Mg2CdZnTe4 [Pmm2]; PET-OMAD-S (machine-learned potential) (remark: without LO-TO splitting); highest zone-center phonon: 261 cm-1
Ca2HfVSb4 [#10]; MACE-MPA-0 (machine-learned potential) (remark: without LO-TO splitting); highest zone-center phonon: 189 cm-1
Sr2CaBN3 [#123]; DFT (PBEsol) (remark: without LO-TO splitting); highest zone-center phonon: 1688 cm-1
IrPS [P213], +3.6% uniaxial strain along [001]; DFT (PBEsol) (remark: without LO-TO splitting); highest zone-center phonon: 462 cm-1
Zr2HfNbSe8 [#12], biaxial ε_∥ = +1%, (100) plane; rVV10 (remark: without LO-TO splitting); highest zone-center phonon: 242 cm-1
LaLuAg2Cu2Zn6 [#44], biaxial ε_∥ = -1.6%, (010) plane; SevenNet-l3i5 (machine-learned potential) (remark: without LO-TO splitting); highest zone-center phonon: 241 cm-1
Li2ThSnSe4 [#10], (001)-plane biaxial strain: -3%, cell clamped out of plane; DFT (r2SCAN) (remark: without LO-TO splitting); highest zone-center phonon: 260 cm-1
BaYNi2Si2 [#99]; hybrid DFT (HSE06) (remark: doubtful: it relaxed to a cell whose proportions differ from the given one's by over 8%; without LO-TO splitting); highest zone-center phonon: 334 cm-1
ZnIn4N4S [#160]; DFT (PBEsol) (remark: without LO-TO splitting); highest zone-center phonon: 587 cm-1
Ga7Sb5As2 [#160], at a pressure of 1 GPa; PET-OMAD-S+D3(BJ) (machine-learned potential) (remark: without LO-TO splitting); highest zone-center phonon: 263 cm-1
MnPt2Ga [#225]; DFT (r2SCAN) (remark: without LO-TO splitting); highest zone-center phonon: 219 cm-1
CuAl4 [#166]; hybrid DFT (HSE06) (remark: without LO-TO splitting); highest zone-center phonon: 314 cm-1
MgBeZnTe3 [#156]; DFT (PBEsol) (remark: without LO-TO splitting); highest zone-center phonon: 459 cm-1
B2 potassium hydride; PBE0 (remark: without LO-TO splitting); highest zone-center phonon: 396 cm-1
Cu2VS4 [#111], biaxial ε_∥ = +2.4%, (001) plane; HSE06+D3(BJ) (remark: without LO-TO splitting); highest zone-center phonon: 475 cm-1
TiIr5P [#123]; hybrid DFT (HSE06) (remark: without LO-TO splitting); highest zone-center phonon: 378 cm-1
In4N2PAs [#6], [010], [001] shear strain component = +6.75%; hybrid DFT (HSE06) (remark: without LO-TO splitting); highest zone-center phonon: 509 cm-1
LuOsSi3 [#107], at the lattice parameters of LaOsSi3; DFT (r2SCAN) (remark: without LO-TO splitting); highest zone-center phonon: 393 cm-1
La2RuAgC [#123]; SevenNet-0 (machine-learned potential) (remark: without LO-TO splitting); highest zone-center phonon: 629 cm-1
rubidium iodide [#194]; DFT (PBEsol) (remark: without LO-TO splitting); highest zone-center phonon: 91 cm-1 [experiment: RbI (Fm-3m): highest zone-centre phonon = 76 cm⁻¹ (film, far-infrared transmission)]
RuGa2Al6 [#189]; PET-OMat-S (machine-learned potential) (remark: without LO-TO splitting); highest zone-center phonon: 315 cm-1
SrGa4O7 [#15], ε_[010] = -0.75%, uniaxial; DFT (r2SCAN) (remark: without LO-TO splitting); highest zone-center phonon: 833 cm-1
silver hexathiohypodiphosphate [#44]; HSEsol (remark: without LO-TO splitting); highest zone-center phonon: 526 cm-1
K2TlTaSe4 [#121], biaxial ε_∥ = -2.4%, (001) plane; DFT (r2SCAN) (remark: without LO-TO splitting); highest zone-center phonon: 272 cm-1